HISS predicts that MgRhZn [#6] has a cell volume per atom of 14.8 Å³/atom.
SCAN+rVV10 gives zincblende scandium(III) nitride a cell volume per atom of 14.5 Å³/atom. Measurements on ScN (Fm-3m) find a volume of 11.39 Å³/atom (diffraction).
r2SCAN+rVV10 gives Sc2Co3Ga [R-3m] (-0.5% uniaxial strain along [1-100]) a cell volume per atom of 13.7 Å³/atom.
r2SCANh gives RbLaSSe [#160] a cell volume per atom of 32.5 Å³/atom.